DFT results

monoclinic Sr3Au2Pb4 (C2/m) | optB88-vdW (remark: doubtful: this method may have relaxed the cell to another structure than the given one) | V/N: 31.7 Å3/atom
monoclinic Mg3ZnO4 (Pm) | DFT (PBEsol) | V/N: 11.9 Å3/atom
trigonal Mg8Ta3NbO18 (P3) | MACE-MPA-0 (machine-learned potential) | V/N: 11.2 Å3/atom
trigonal Bi2Se3 (P-3m1) | PET-MAD-S 1.6+D3(BJ) (machine-learned potential) | V/N: 29.3 Å3/atom [expt.: Bi2Se3 (R-3m): volume 28.38 Å³/atom (diffraction)]
orthorhombic CuMoO4 (Cmcm) | PET-OMat-S (machine-learned potential) | V/N: 13.5 Å3/atom [expt.: CuMoO4 (P-1): volume 11.13 Å³/atom (diffraction)]
MgYAu2 (P4/mmm) | r2SCAN+SOC | V/N: 20.2 Å3/atom
monoclinic Cu2Pd5 (C2/m) | DFT (PBEsol) | V/N: 13.7 Å3/atom
tetragonal NbAu4 (I4/mmm) | DFT (r2SCAN) | V/N: 17.5 Å3/atom
triclinic AgSb2F12 (P-1) | r2SCAN+D3(BJ) | V/N: 14.1 Å3/atom [expt.: volume 14.65 Å³/atom (diffraction)]
Be2SnSiSb2As2 (P1) | PBEsol0 | V/N: 22.6 Å3/atom
tetragonal ZrGeO4 (I41/amd) | SevenNet-l3i5+D3(BJ) (machine-learned potential) | V/N: 12.0 Å3/atom [expt.: ZrGeO4 (I41/a): volume 10.41 Å³/atom (diffraction)]
monoclinic Pd6Cu2Ge (C2/m) | PET-OMat-S (machine-learned potential) | V/N: 14.6 Å3/atom
tetragonal Zr2TiNi (P4mm) | AM05 | V/N: 17.5 Å3/atom
orthorhombic Mn3Al3SiGe2 (Fmm2) | DFT (r2SCAN) | V/N: 12.5 Å3/atom
orthorhombic HgZn3Te4 (Pmm2) | vdW-DF3-opt1 | V/N: 29.8 Å3/atom
monoclinic Y5ScAs3Te3 (Cm) | MACE-MPA-0 (machine-learned potential) | V/N: 26.4 Å3/atom